| Formula | Space group | System | measured | Theory | Remark | Result |
|---|---|---|---|---|---|---|
| CoNi5 | C2/m, no. 12 | - | - | PET-OMat-S (machine-learned potential) | - | compression modulus 197 GPa |
| SiGe2 | P6222, no. 180 | - | - | LDA | - | density of electronic states g(E) within roughly 0.2 eV on either side of the Fermi level 0.412 states/eV per atom |
| pyrochlore indium disilicate | - | applied [001]–[110] shear of +5.4% | - | r²SCAN | - | calculated minimum direct energy gap 3.172 eV |
| Ti2NbVSi4 | Pmmm, no. 47 | -4.5% (010) biaxial strain | - | PBEsol | - | average volume per atom 13.4 Å³/atom |
| Ba3Sr3Pb2SbGe3 | C2, no. 5 | +2% (010) biaxial strain | - | WC | - | calculated energy gap 0.00 eV |
| SrCaO2 | P-3m1, no. 164 | P-3m1-type order, 38% pairs of dissimilar atoms | - | HSE06 | - | energy per atom referenced to the P-3m1-ordered phase with 25% unlike pairs -0.445 meV/atom |
| wurtz-kesterite Ag2ZnSiS4 | - | - | - | PBEsol | - | harmonic mean of the directional hole effective masses 0.779 m₀ |
| Rh8Ge | I4/mmm, no. 139 | - | - | PET-MAD-S 1.6 (machine-learned potential) | - | compression modulus 228 GPa |
| potassium hexaiodotellurate | I4/m, no. 87 | at the lattice parameters of K2TeAt6 | unstrained K2TeI6 (P21/c): optical gap 1.38 eV (optical) | HSE06 | - | calculated energy gap 2.37 eV |
| AgZnTaO4 | I-4 | - | - | HSE06 | - | calculated energy gap 3.55 eV |
| Mn4Se3S | P-43m, no. 215 | - | - | GAM | not the ground state | average volume per atom 26.7 Å³/atom |
| SrCa2PbTe4 | P2/m, no. 10 | - | - | SevenNet-l3i5 (machine-learned potential) | without LO-TO splitting | ω_max(Γ) 167 cm⁻¹ |
| Pt2AgCuAl6 | P3m1, no. 156 | - | - | r²SCAN | - | formation enthalpy -0.58 eV per atom |
| Cu2CdTiSe2Te2 | Fmm2 | - | - | r²SCAN | - | calculated minimum direct energy gap 0.621 eV |
| ScPt5Sb | P4/mmm, no. 123 | - | - | PET-MAD-S 1.6 (machine-learned potential) | without LO-TO splitting | ω_max(Γ) 246 cm⁻¹ |
| FeSnPb | Ima2, no. 46 | nonmagnetic calculation | - | r2SCAN+rVV10 | - | density of electronic states g(E) within roughly 0.4 eV on either side of the Fermi level 1.218 states/eV per atom |
| Mg2Sc2O5 | P63/mmc | -3% uniaxial strain along [1-100] | - | HSE06 | - | cell parameter a 3.295 Å; c lattice constant 22.65 Å; density ρ 3.328 g cm⁻³; average nearest-neighbor distance ⟨dNN⟩ 1.984 Å; d_min(Sc–first shell) 1.925 Å; distance from Sc to its farthest first-shell neighbor 2.197 Å |
| Hf5Pt4Au | P4/mmm, no. 123 | - | - | LDA (VWN) | - | density of electronic states g(E) within roughly 0.2 eV on either side of the Fermi level 0.874 states/eV per atom |
| Rb3K2HgSb2 | R-3m | - | - | PBEsol | - | average volume per atom 40.9 Å³/atom |
| D019 Fe3Ge | P63/mmc, no. 194 | -3.6% biaxial strain in (0001), no Poisson relaxation | - | PBEsol | - | calculated energy gap 0.00 eV |
| Nb5Mo3 | P4/mmm, no. 123 | -2.4% uniaxial deformation along [001], cell otherwise fixed | - | SOGGA | - | density of electronic states g(E) within roughly 0.2 eV on either side of the Fermi level 0.748 states/eV per atom; E(ε) − E(0) 12.38 meV/atom; uniaxial stress σ (positive in tension) -9.635 GPa |
| PbAgTeF | P4/nmm | - | - | SOGGA | - | compression modulus 62 GPa |
| Rh6AgCu | C2/m, no. 12 | - | - | SevenNet-0 (machine-learned potential) | - | formation enthalpy 0.18 eV per atom |
| ZrTaTi6 | Amm2, no. 38 | - | - | HSEsol | - | density of electronic states g(E) within roughly 0.2 eV on either side of the Fermi level 0.594 states/eV per atom |
| Ru6CuRhAl16 | C2/m, no. 12 | +1% (001) biaxial strain | - | PET-OMAD-S (machine-learned potential) | - | E(ε) − E(0) 1.444 meV/atom; mean in-plane stress (negative in compression) 1.679 GPa |
| HfMoWN3 | Imm2, no. 44 | under 7.5 GPa pressure | - | HSEsol | - | density of electronic states g(E) within roughly 0.2 eV on either side of the Fermi level 0.359 states/eV per atom |
| scheelite-type lutetium orthovanadate | - | +1.6% (001) biaxial strain | - | HSE06 | - | effective mass of electrons 2.07 m₀ |
| FePtAuCu | I-4m2, no. 119 | - | - | PBEsol | doubtful | spin-orbit-induced magnetic anisotropy energy (positive for an easy axis) -0.585 meV/atom; magnetocrystalline anisotropy constant K (K > 0 for an easy axis) -6.777 MJ/m³ |
| Ti6GaSi | P-6m2, no. 187 | - | - | TM | - | formation enthalpy -0.46 eV per atom |
| SbTeBr | P3m1, no. 156 | at the lattice parameters of SbSeBr | - | r²SCAN | - | calculated energy gap 0.97 eV |
| Ge2SnTe4 | C2/m, no. 12 | -2.4% (001) biaxial strain | - | LDA | - | calculated energy gap 0.00 eV |
| PrNiSi | P4/nmm, no. 129 | - | - | SevenNet-0 (machine-learned potential) | - | average volume per atom 19.5 Å³/atom |